PBE+D3(BJ) gives TaNbS2Se2 in Cm an average interlayer spacing of 6.070 Å. HSE06 predicts that a two-dimensional (2D) nanosheet of rhombohedral BiI3 (2 layers thick) has a calculated E_g (direct) of 3.176 eV. Experiment gives bulk BiI3 (R-3) a smallest direct gap of 1.96 eV (single crystal, spectroscopic ellipsometry). EAM (force field) gives CoNiCuPd in Pmm2 a shear modulus (VRH average) of 47.39 GPa, a polycrystalline Young's modulus (Hill) of 128.1 GPa, an ω_max(Γ) of the simulation cell of 276.8 cm⁻¹, a ΔE_mix vs. Pmm2 CoNiCu2 and Pmm2 CoNiPd2 of 0.501 meV/atom, a VRH Poisson's ratio of 0.352 and a polycrystalline longitudinal sound velocity of 4.633 km/s. r2SCAN predicts that a neutral In_Al center (site 1 of 2) in ordered Al0.75In0.25 in I4/mmm (36-atom simulation cell) has a near-Fermi-level density of states (DOS, window half-width ≈ 0.4 eV) of 0.419 states/eV per atom.